First-principles data

Compound, Space group, System, Theory, Cell volume per atom [Å^3/atom], experiment
Nb2Pd4InGa, Pmmm, -, DFT-PBEsol, 15.7, -
GaAlP₂, No. 156, "biaxial ε_∥ = -1%, (0001) plane", DFT (LDA), 19.8, -
LaInGeN₂O₂, No. 156, -, MACE-MPA-0 (machine-learned potential), 16.6, -
Gd₂C, No. 166, uniaxial [0001] strain of -3%, DFT-r2SCAN, 23.1, -
HfW₂Sn, No. 11, -, DFT-r2SCAN, 18.7, -
Ag₂CdSiS₃Te, No. 7, -, DFT-r2SCAN, 24.8, -
cassiterite (SnO₂), -, "biaxial ε_∥ = -3%, (100) plane", AM05, 12.0, unstrained SnO2 (P42/mnm): volume 11.91 Å³/atom (diffraction)
In8P7Sb, P-4m2, -, DFT-PBEsol, 26.4, -
wurtzite InAs, No. 186, uniaxial [0001] strain of +1%, DFT-HSE06, 28.6, unstrained InAs (F-43m): volume 27.79 Å³/atom (diffraction)
NiSi, Pmmn, -, DFT-PBEsol, 11.3, NiSi (Pnma): volume 12.10 Å³/atom (diffraction)
HfZr₂Co₉, No. 166, "biaxial ε_∥ = -2%, (0001) plane", DFT-r2SCAN, 12.3, -
C₁₀H₆S₂, No. 2, P = 0.5 GPa, r2SCAN+D3(BJ), 10.7, "C10H6S2 (P-1) at ambient pressure: volume 11.80 Å³/atom (298 K, diffraction)"